orthorhombic Nb2C (Pbcn)
functional: MACE-MPA-0 (machine-learned potential)
atomic volume: 14.1 Å3/atom

rock-salt NbC (Fm-3m), (111) biaxial strain, ε = -4.5%
functional: DFT (PBEsol)
atomic volume: 10.4 Å3/atom
measured: unstrained NbC (Fm-3m): volume 11.16 Å³/atom (diffraction)

Ge2SiN4 (P21/m), +0.75% biaxial strain in the (001) plane
functional: SevenNet-l3i5 (machine-learned potential)
atomic volume: 12.1 Å3/atom

trigonal InGa4AlP6 (P3m1)
functional: DFT (LDA)
atomic volume: 20.6 Å3/atom